According to PW91, orthorhombic TaNbN$_2$ (Imm2) (-2% biaxial strain parallel to (100)) has an atomic volume of 10.7 Å³ per atom. According to LDA, wurtzite MgTe (P6$_3$mc) (input geometry: Cmc2_1, No. 36) has an energy difference ΔE with respect to the wurtzite phase of 0.00 meV/atom. According to LDA, trigonal HfSiC$_2$ (P3m1) has a m$_h$* (harmonic average over directions) of 0.804 m₀. Experimentally, Pb0.5Sr0.5TiO3 (alloy) has an optical gap of 3.55 eV (film). According to PBEsol, SrPbTi2O6 (I-42m) (+1.5% biaxial strain in the (001) plane) has a calculated band gap of 1.83 eV. Measurements on unstrained Sb2Se2Te (R3m) find a volume of 28.79 Å³/atom (diffraction). According to PBE+D3(BJ), rhombohedral Sb$_2$Se$_2$Te (R3m) (+2% biaxial strain parallel to (0001)) has an atomic volume of 28.3 Å³ per atom. According to r²SCAN, monoclinic Ga$_2$B$_2$AsSb$_3$ (Pm) has an atomic volume of 22.2 Å³ per atom. According to PBEsol, trigonal In$_3$GaAl$_2$N$_6$ (P3m1) (-3% strain applied along the [0001] axis) has an average Poisson strain of 0.916 %. At the PBE+U level, orthorhombic EuLaCo$_2$Ge$_4$ (Immm) shows an atomic volume of 19.1 Å³ per atom. At the PBE level, Ag2AuBi (F-43m) (remark: without LO-TO splitting) shows a highest phonon wavenumber at q = 0 (without LO–TO splitting) of 86 cm-1. At the MACE-MPA-0 (machine-learned potential) level, Cs2SnI6 (Fm-3m) shows a bulk elastic modulus of 9 GPa. At the PBE level, tetragonal TiNbRu$_2$ (P4/mmm) (shear strain of +2.4% between the [110] and [001] directions) shows an avg. NN distance r$_{NN}$ of 2.652 Å, a shortest center-to-vertex distance in the Ru coordination polyhedron of 2.630 Å and a first-shell Ru bond distance (max.) of 3.350 Å. At the PET-OMat-S (machine-learned potential) level, GaY3N4 (P-43m) shows an atomic volume of 16.6 Å³ per atom. According to PBEsol, HfO9Si3Sr (#188) has a m$_h$* (harmonic average over directions) of 2.827 m₀. According to PBEsol, tetragonal Cd$_2$PbSe$_3$ (I-4m2) has a formation enthalpy of -0.44 eV per atom. According to PBEsol, brannerite-type CuV$_2$O$_6$ (C2/m) (remark: not the ground state) has a net magnetic moment μ of 0.11 Bohr magnetons per atom. Experimentally, CdO (Fm-3m) has a Debye temperature of 255 K (NaCl structure, diffraction, divalent-ion scattering factors, X-ray Debye-Waller factors). At the PBEsol level, rocksalt CdO shows a Voigt–Reuss–Hill shear modulus of 48.30 GPa, an E$_{Hill}$ of 130.6 GPa, a ν$_{VRH}$ of 0.352, a longitudinal sound speed in the polycrystalline material of 5.082 km s⁻¹, a v$_t$ (polycrystal) of 2.430 km s⁻¹ and a Debye temperature from elastic wave velocities of 345.7 K. According to PBE0, cubic YRh$_3$C (Pm-3m) (+3% strain applied along the [111] axis) has a calculated band gap of 0.00 eV. According to PBE, orthorhombic RbLiTa$_2$O$_6$ (Amm2) has an atomic volume of 13.1 Å³ per atom. According to PBE, HfZr2TiO8 (Cmmm) (-2% biaxial strain in the (001) plane) has a strain-induced change in total energy of 11.15 meV/atom and an average in-plane stress (σ$_{xx}$ + σ$_{yy}$)/2 (tensile > 0) of -7.091 GPa. At the LDA level, Ba3Au2 (R-3) (+1% biaxial strain in the (0001) plane) shows a DOS near E$_F$ (about ±0.4 eV) of 0.840 states/eV per atom. When ReSTe (F-43m) is measured, the volume is 21.19 Å³/atom (diffraction). At the LDA level, hexagonal ReSTe (P6$_3$mc) shows an atomic volume of 19.5 Å³ per atom. In the lab, CdSnO3 (perovskite type, Pnma) shows a density of 7.615 g/cm³ (X-ray cell volume). According to PBE, rhombohedral CdSnO$_3$ (R32) has a lattice parameter along the a axis of 5.629 Å, a c-axis lattice parameter of 14.57 Å, a mass per unit volume of 6.954 g cm⁻³, an avg. NN distance r$_{NN}$ of 2.129 Å, a shortest center-to-vertex distance in the Cd coordination polyhedron of 2.214 Å and a first-shell Cd bond distance (max.) of 2.214 Å. According to PBEsol, trigonal ScY$_2$N$_3$ (P-3m1) (fixed GdY$_2$N$_3$ cell) (remark: doubtful: the gap is so narrow that the bands may be crossed or inverted) has a calculated lowest direct band-gap energy E$_{dir}$ of 0.714 eV. Measurements on unstrained CoGa2O4 (spinel, Fd-3m) find an optical gap of 3.55 eV (single crystal, pseudo-direct, optical absorption). According to PBE, spinel CoGa$_2$O$_4$ (+1% strain applied along the [110] axis) has a calculated band gap of 0.75 eV. According to rev-vdW-DF2, ScB2N3 (Amm2) (on the lattice of AlB2N3) has a m$_e$* of 0.57 m₀. At the PBEsol level, HfVSe4 (Cmmm) shows a DOS near E$_F$ (about ±0.2 eV) of 0.649 states/eV per atom, a DOS spin polarization near E$_F$ of 82.78 % and a highest spin magnetic moment among all atomic sites of 1.219 μ_B. At the PBEsol level, HCrSe2 (Cmcm) shows a mass per unit volume of 4.827 g cm⁻³, an avg. NN distance r$_{NN}$ of 2.124 Å, a lattice parameter along the a axis of 3.685 Å, a lattice parameter b of 15.83 Å, a c-axis lattice parameter of 4.976 Å and a ⟨d$_{NN}$⟩ (Cr site, 6-fold coordination) of 2.505 Å. According to AM05, cubic Co$_2$Mg$_{11}$ (I-43m) has a calculated band gap of 0.00 eV. According to r²SCAN+rVV10, Ta2V2C3Si (R3m) (remark: doubtful: it includes the strain energy of another functional's geometry) has a formation enthalpy of -0.53 eV per atom. At the PBE level, rhombohedral In$_2$S$_3$ (R-3c) (+1.6% biaxial strain parallel to (0001)) shows a lattice strain perpendicular to the (0001) planes of -1.390 %. According to LDA, trigonal Mg$_2$Cd$_4$S$_3$Se$_3$ (P3m1) (at 6 GPa) has a m$_e$* of 0.13 m₀. At the PBEsol level, a sheet of NbWS2Se2 (-0.5% uniaxial strain along a shortest lattice vector) shows a calculated band gap of 0.00 eV.